Calculated properties

compound  symmetry  case  functional  V/N [Å³ per atom]  measured
wurtzite AsGa  P63mc, No. 186  +0.75% uniaxial deformation along [0001]  PW91  23.8  unstrained AsGa (F-43m): volume 22.59 Å³/atom (diffraction)